At the HSE06 hybrid DFT level, a LaMoO₄(010) slab (space group C2/c) (17.2-Å-thick slab) shows a net spin moment of 0.17 μ_B/atom.
According to SG4, an ordered Cd₀.₈Zn₀.₂S(100) slab (space group Imm2) (4.0-Å-thick slab) (remark: doubtful: it includes the strain energy of another functional's geometry) has a surface energy γ of 0.31 J/m^2.
At the HSE06 hybrid DFT level, PbSbO₂Cl (space group Cmcm) shows a volumetric mass density of 6.911 g/cm³, a mean NN distance of 2.389 Å, an a of 5.635 Å, a cell length b of 12.42 Å, a lattice parameter c of 5.443 Å and a mean nearest-neighbour (NN) distance of chlorine for a coordination number of 20 of 3.599 Å. When PbSbO2Cl (Cmcm) is measured, the density is 7.072 g/cm³ (nadorite, calculated from X-ray cell) and a = 5.603, b = 12.245, c = 5.448 Å (on the paper's own axes).
According to optB88-vdW, Pt substituting for Cu in CsCu3O2 (space group P-3m1) (11.1% Pt) (remark: doubtful: the moment doesn't fit the electron count, so bands are partly filled on this k-mesh) has a total spin moment per cell of 0.630 μ_B and a highest spin magnetic moment among all atomic sites of 0.205 μ_B.
At the DFT (PBEsol) level, a Pd₄Ni₅(110) slab (space group I4/mmm) (11.0-Å-thick slab) shows a surface energy γ of 1.91 J/m^2.
According to PET-OMAD-S (machine-learned potential), In4PSb3 (space group R3m) has a GH of 20.60 GPa, a Young's modulus E in the Hill approximation of 53.65 GPa, an elastic modulus C11 of 75.49 GPa, an elastic modulus C12 of 29.49 GPa, an elastic modulus C13 of 28.32 GPa and an elastic modulus C33 of 83.99 GPa.
According to HSE06 hybrid DFT, substitutional P on the C site (PC) (site 2 of 2) in Hf₅C₃Sn₂ (space group C2/m) (substitution level 1/9) (remark: doubtful) has an energy of substitution of 0.59 eV.
At the r2SCAN meta-GGA level, YbMgSi (space group Pnma) (remark: doubtful) shows an a of 7.241 Å, a cell length b of 4.340 Å and a lattice parameter c of 8.312 Å.
According to HSE06 hybrid DFT, Pb substituting for Sn in V3Sn (space group P4/mmm) (1 in 8) has an energy of substitution of 1.15 eV.
According to BEEF-vdW, a (100)-oriented slab of Lu₂Ni₂In (~7 Å thick, outermost Lu replaced by Y) has a near-Fermi-level density of states (DOS, window half-width ≈ 0.2 eV) of 0.777 states/eV per atom.
According to r2SCAN+SOC, the (100) surface of LaPdGaAl2 (space group Imm2) (8.6 Å film) has a vacuum work function of 3.86 eV.
At the HSE06+D3 level, a free-standing 2D crystal of ordered GaSe₀.₅S₀.₅ (space group Pmn2₁) (2-layer stack) shows a calculated energy gap of 2.69 eV.
At the r2SCAN meta-GGA level, substitutional Hg on the In site (HgIn) in NbMn₄In (space group F4̄3m) (substitution level 1/4) shows a near-Fermi-level density of states (DOS, window half-width ≈ 0.4 eV) of 0.698 states/eV per atom, a spin polarisation in the vicinity of the Fermi level of -8.53 %, a total spin moment per cell of 45.03 μ_B and a highest spin magnetic moment among all atomic sites of 3.636 μ_B.
At the optB88-vdW level, the (11-20) surface of Ti4CuAl3 (space group R3m) (4.3 Å film) shows a vacuum work function of 3.51 eV.
At the HSE06 hybrid DFT level, a Hf₂N₂O(010) slab (space group P2₁/m) (5.1-Å-thick slab) shows an ionisation energy of 4.58 eV.
According to r2SCAN+rVV10, substitutional Ge on the Sn site (GeSn) in AuAgSn₄ (space group C2/m) (substitution level 1/16) has a near-Fermi-level density of states (DOS, window half-width ≈ 0.4 eV) of 0.389 states/eV per atom.